DFT results

Crystal & Space group & measured & Method & Remark & Cell volume per atom [Å³/atom] \\
\hline
MnFe & Pm3̄m & - & DFT-PBEsol & - & 10.8 \\
CuCoSi₂ & Pmc2₁ & - & DFT-PBEsol & - & 12.3 \\
TiS₂ & P3̄m1 & volume = 19.14 Å³/atom (diffraction) & PBE+D3(BJ) & - & 17.9 \\
Nb₂Ta₂Ba₅O₁₅ & P3̄m1 & - & DFT-r2SCAN & - & 14.4 \\
ordered MgSn₀.₅Ge₀.₅O₃ & R3 & - & DFT-PBE & - & 10.9 \\
GaScPN & I-4m2 & - & DFT-PBE & - & 14.9 \\
Si₆GeCSn₄ & C2 & - & DFT-PBE & - & 23.3 \\
Cs2KTeH & P4/mmm & - & PBE+D3(BJ) & - & 37.8 \\
ordered NiGe₀.₅Si₀.₅ & Pmm2 & - & SevenNet-0 (machine-learned potential) & doubtful & 12.5 \\
Ti₂ZrN₃ & Immm & - & PET-OMAD-S (machine-learned potential) & - & 10.2 \\
CdBiS2Br & C2/m & volume = 24.94 Å³/atom (293 K, diffraction) & PET-MAD-S 1.6 (machine-learned potential) & - & 25.4 \\
Rh₂LiAs & Fm3̄m & - & BLYP & - & 14.1 \\
Sn₂NiPtHf₂ & R3m & - & DFT-PBEsol & - & 19.6 \\
WMo & Cmmm & - & DFT-r2SCAN & - & 15.8 \\
SiO₂ & Pna2₁ & SiO2 (P3221): volume = 12.56 Å³/atom (298 K, diffraction) & MACE-MPA-0 (machine-learned potential) & - & 15.7 \\
CaLaSn & P63/mmc & - & PET-MAD-S 1.6 (machine-learned potential) & - & 30.7 \\
ordered In₀.₅Ga₀.₂₅Al₀.₂₅N & Pm & - & MACE-MPA-0 (machine-learned potential) & - & 13.4 \\
C & R3̄m & C (Fd-3m): volume = 5.67 Å³/atom (diffraction) & DFT (LDA) & - & 8.9 \\
ordered RbPbCl₁.₅I₀.₅Br & Pmm2 & - & DFT-PBEsol & - & 39.2 \\
GaLiSe₂ & P4̄m2 & GaLiSe2 (Pna21): volume = 22.98 Å³/atom (diffraction) & optB88-vdW & - & 23.4 \\
TiRuO3 & R3c & - & MACE-MPA-0 (machine-learned potential) & - & 10.4 \\
Zn2SSe & P3m1 & - & Stillinger-Weber (force field) & - & 21.4 \\
alpha-CsCl & - & volume = 35.04 Å³/atom (diffraction) & DFT-PBE & - & 37.8 \\
Ag & - & volume = 16.87 Å³/atom (diffraction) & EAM (force field) & - & 17.1 \\